Compound & Symmetry & measured & Method & Average volume per atom [Å3/atom] \\
\hline
ordered Zr₀.₅Ti₀.₅Te₂ & P2/m, #10 & - & r²SCAN+D4 & 29.6 \\
PbAl2O5 & Cmcm & - & r2SCAN meta-GGA & 11.6 \\
Ac3 Au11 & Immm, #71 & - & r²SCAN+rVV10 & 22.6 \\
Ag2 S1 Se3 Sn1 Zn1 & Cm, #8 & - & r²SCAN+rVV10 & 25.0 \\
Ga2 Se5 & C2/m, #12 & - & optB86b-vdW & 24.9 \\
B1 Cu1 Hg2 S4 & Pmn2₁, #31 & - & r2SCAN meta-GGA & 19.3 \\
In1 S2 Sc1 & P6₃/mmc, #194 & - & r2SCAN meta-GGA & 22.5 \\
scheelite-type YVO₄ & - & YVO4 (I41/amd): volume 13.28 Å³/atom (diffraction) & r²SCAN+rVV10 & 11.7 \\
B1 YN & - & volume 14.65 Å³/atom (diffraction) & r²SCAN+rVV10 & 14.6 \\
Mo3 O12 Y2 & Pba2, #32 & volume 16.54 Å³/atom (293 K, diffraction) & r2SCAN meta-GGA & 16.6 \\
Cu3 Ga3 Se2 Te4 & C2, #5 & - & r2SCAN meta-GGA & 25.4 \\
ordered MgTe₀.₇₅S₀.₂₅ & I4̄2m, #121 & - & r²SCAN+rVV10 & 30.3 \\
Cu16 N32 P15 Sb1 & I4̄, #82 & - & r²SCANh & 9.7 \\
Bi2 Ca3 Se6 & R3̄m, #166 & - & r²SCAN+rVV10 & 27.4 \\
In1 O4 Sb1 & P2/c, #13 & - & r2SCAN meta-GGA & 12.1 \\
La1 Mn6 Sn6 & P6/mmm, #191 & - & r2SCAN meta-GGA & 20.6 \\
Nb1 O6 Sb1 Ti1 & P1̄, #2 & - & r2SCAN meta-GGA & 12.3 \\
Tl2MoO4 & C2 & Tl2MoO4 (P-3m1): volume 19.68 Å³/atom (350 K, diffraction) & r2SCAN meta-GGA & 19.5 \\
rock-salt YSb & Fm3̄m, #225 & volume 29.28 Å³/atom (diffraction) & r²SCAN+rVV10 & 29.6 \\
C8 Ga24 N24 Pb1 Si7 & Cm, #8 & - & r²SCANh & 11.2 \\
B2 Pd5 & C2/c, #15 & volume 12.26 Å³/atom (diffraction) & r2SCAN meta-GGA & 12.4 \\
Fe4 Ga1 O12 Y3 & I4̄2d, #122 & - & r²SCAN+U & 11.8 \\
Ca2 Cl1 P1 & R3̄m, #166 & - & r2SCAN meta-GGA & 25.4 \\
Al36 C1 N36 & Cm, #8 & - & r2SCAN meta-GGA & 10.4 \\